Q: What does r2SCAN+rVV10 give for Ni2CoGe (P4/mmm) (remark: doubtful; without LO-TO splitting)?
A: The highest zone-center phonon is 289 cm⁻¹.

Q: What does PET-OMat-S (machine-learned potential) give for YbPd2 (Fd-3m) (remark: without LO-TO splitting)?
A: The highest zone-center phonon is 268 cm⁻¹.

Task: estimate the MACE-MPA-0 (machine-learned potential) result for Nb2PbO6 (C2/c) (remark: without LO-TO splitting).
Answer: highest zone-center phonon 819 cm⁻¹

Task: estimate the GGA-PBEsol result for Zn3MgSeTe3 (Amm2) (remark: without LO-TO splitting).
Answer: highest zone-center phonon 298 cm⁻¹

Q: What does PET-OMat-S (machine-learned potential) give for AgPt4CoRu2 (P4/mmm) (remark: without LO-TO splitting)?
A: The highest zone-center phonon is 212 cm⁻¹.

Q: What does SevenNet-0 (machine-learned potential) give for perovskite RuYO3 (remark: without LO-TO splitting)?
A: The highest zone-center phonon is 501 cm⁻¹.

Q: What does GGA-PBEsol give for cubic double perovskite BYNO (uniaxially strained by +1% along [111]) (remark: without LO-TO splitting)?
A: The highest zone-center phonon is 801 cm⁻¹.
In the lab, unstrained Ba2YNbO6 (Fm-3m) shows a highest zone-centre phonon of 806 cm⁻¹ (powder, Raman).

Task: estimate the rev-vdW-DF2 result for TiWS4 (P-6m2) (remark: without LO-TO splitting).
Answer: highest zone-center phonon 409 cm⁻¹

Task: estimate the GGA-PBEsol result for Ga5FeY (P4/mmm) (remark: without LO-TO splitting).
Answer: highest zone-center phonon 276 cm⁻¹

Task: estimate the rVV10 result for Zr5SSe9 (P3m1) (remark: without LO-TO splitting).
Answer: highest zone-center phonon 296 cm⁻¹

Task: estimate the HSE06+D3 result for C7H4F2Se (P21/m) (remark: without LO-TO splitting).
Answer: highest zone-center phonon 3208 cm⁻¹

Q: What does SevenNet-l3i5 (machine-learned potential) give for Co7CuN2 (P4/mmm) (remark: without LO-TO splitting)?
A: The highest zone-center phonon is 713 cm⁻¹.

Task: estimate the PET-MAD-S 1.6 (machine-learned potential) result for Al5N2PAs2 (R3m) (remark: without LO-TO splitting).
Answer: highest zone-center phonon 742 cm⁻¹

Task: estimate the PET-OMat-S (machine-learned potential) result for Hf2ZrNiSi4 (Pmm2) (remark: without LO-TO splitting).
Answer: highest zone-center phonon 385 cm⁻¹

Q: What does GGA-PBEsol give for MgZnSiAl2 (I4mm) (remark: without LO-TO splitting)?
A: The highest zone-center phonon is 397 cm⁻¹.

Task: estimate the PET-OMat-S (machine-learned potential) result for Cu2BaP2 (I4/mmm) (remark: without LO-TO splitting).
Answer: highest zone-center phonon 268 cm⁻¹

Task: estimate the SevenNet-l3i5 (machine-learned potential) result for PdMnO4 (P21/c) (remark: without LO-TO splitting).
Answer: highest zone-center phonon 590 cm⁻¹

Task: estimate the PET-OMAD-S (machine-learned potential) result for BaCa3Mg4Sb4H4 (I4mm) (remark: without LO-TO splitting).
Answer: highest zone-center phonon 936 cm⁻¹

Q: What does PET-OMat-S (machine-learned potential) give for FeCr3 (P63/mmc) (remark: without LO-TO splitting)?
A: The highest zone-center phonon is 285 cm⁻¹.

Q: What does MACE-MPA-0 (machine-learned potential) give for TcPb2O4 (I4/mmm) (remark: without LO-TO splitting)?
A: The highest zone-center phonon is 530 cm⁻¹.

Q: What does PET-OMat-S (machine-learned potential) give for Pt4VNb3Si4 (Pm) (remark: without LO-TO splitting)?
A: The highest zone-center phonon is 426 cm⁻¹.

Q: What does CHGNet 0.3.0 (machine-learned potential) give for nickeline (NiAs) (P63/mmc) (+1.5% biaxial strain in the (0001) plane) (remark: without LO-TO splitting)?
A: The highest zone-center phonon is 201 cm⁻¹.

Q: What does SevenNet-l3i5 (machine-learned potential) give for Ga4PdRu3 (R-3m) (remark: without LO-TO splitting)?
A: The highest zone-center phonon is 202 cm⁻¹.

Task: estimate the MACE-MPA-0 (machine-learned potential) result for BiLa6SbO6 (Cm) (remark: without LO-TO splitting).
Answer: highest zone-center phonon 423 cm⁻¹